Formula & Symmetry & System & measured & Theory & Result \\
\hline
AlB2-type TaB₂ & - & - & formation enthalpy = -209.2 kJ/mol (hexagonal, 298 K) & DFT-r2SCAN & energy of formation -0.7 eV/atom \\
MgHfH₄ & R3̄m & - & - & DFT-PBEsol & lowest plasma frequency of any direction 1.54 eV; highest plasma frequency of any direction 5.39 eV; root-mean-square Fermi velocity 7.35 10⁵ m/s; resistivity times mean free path 18.0 10⁻¹⁶ Ω m²; resistivity times mean free path, along the best axis 12.5 10⁻¹⁶ Ω m²; resistivity times mean free path, along the worst axis 157.6 10⁻¹⁶ Ω m² \\
ScPdP & F4̄3m & - & - & r2SCAN+rVV10 & static permittivity 18 \\
NaAuSn & Pnma & - & volume = 22.83 Å³/atom (diffraction) & a learned potential, at 300 K with vibrations, on a structure that the potential relaxed and DFT didn't & volume at 300 K with vibrations by a learned potential 22.90 Å³ per atom \\
TaBeB & Pmmm & - & - & DFT-r2SCAN & energy of formation -0.7 eV/atom \\
SrZn₂Sn₂ & I4/mmm & wavelength: 800, thickness: 10 & - & PBEsol, for the best-conducting or the mean polarisation & energy of the lowest plasmon for the best-conducting or the mean polarisation 12.04 eV \\
LuPdGa2 & Cmcm & - & - & DFT-PBEsol & rise of the phonon-limited resistivity with temperature at 300 K 0.35 % per K \\
Mo₂NiAl₂B₂ & Cmmm & - & - & DFT-PBEsol & mean linear thermal expansion at 300 K in the full quasi-harmonic approximation by PBEsol 8.3 10⁻⁶/K; share of the positive part of the expansion at 300 K that modes with a negative Grüneisen parameter cancel, by PBEsol 0.0 % \\
vacancy-ordered double perovskite Cs₂TeCl₆ & Fm3̄m & start: r²SCAN & optical gap = 3.15 eV (powder, 300 K, UV-vis absorption) & GW (G₀W₀@r2SCAN) & calculated band gap 4.4 eV \\
YCdIn₂ & P4/mmm & - & - & DFT-PBE & volume 25 Å³/atom \\
AuTlPb & F4̄3m & - & - & isotropic Eliashberg theory in r2SCAN & superconducting temperature by isotropic Eliashberg theory in r2SCAN 2.3 K \\
BaBiCuS₃ & P2₁/m & - & - & DFT-r2SCAN & density 5.53 g/cm³; energy above competing phases 9 meV/atom; cohesive energy 3.93 eV/atom \\
CaRh₂O₄ & Fd3̄m & temperature: 300 & - & Boltzmann equation in PET-MAD, on a structure that the potential relaxed and DFT didn't & share of the lattice thermal conductivity that is tunnelling between modes at 300 K by the Boltzmann equation in a learned potential 5 %; share of the heat-carrying phonons' scattering that is by four-phonon collisions at 300 K by the Boltzmann equation in a learned potential 2 %; free path beyond which half of the heat is carried at 300 K by the Boltzmann equation in a learned potential 62.4 nm \\
KFeSe₂ & C2/c & - & - & DFT-HSE06 & calculated least direct gap 2.24 eV \\
Pt₃HgTl₂ & P6/mmm & - & - & DFT-r2SCAN & volume 22 Å³/atom \\
K₂Au₃TlSb₂ & R3m & - & - & DFT-PBEsol & energy of formation -0.3 eV/atom \\